Simulation summary

DFT-r2SCAN run on Cu2TiO4 (C2/c) finished: V/N = 11.1 Å³/atom
DFT-r2SCAN run on GaFe2Ce6 (No. 12) finished: V/N = 23.2 Å³/atom
DFT-r2SCAN run on Fe3Ge (No. 139) finished: V/N = 12.3 Å³/atom; vs experimental value: Fe3Ge (P63/mmc): volume = 12.21 Å³/atom (diffraction)
r2SCAN+rVV10 run on NiSHBr (No. 31) finished: V/N = 15.8 Å³/atom
DFT-r2SCAN run on MnTi2Sc (No. 59) finished: V/N = 18.6 Å³/atom
r2SCAN+U run on Fe2O5 (No. 97) finished: V/N = 15.1 Å³/atom
r2SCAN+rVV10 run on Bi2SnPd2 (No. 11) finished: V/N = 22.6 Å³/atom
rev-vdW-DF2 run on Sc2Pd3S6 (No. 12) finished: V/N = 19.5 Å³/atom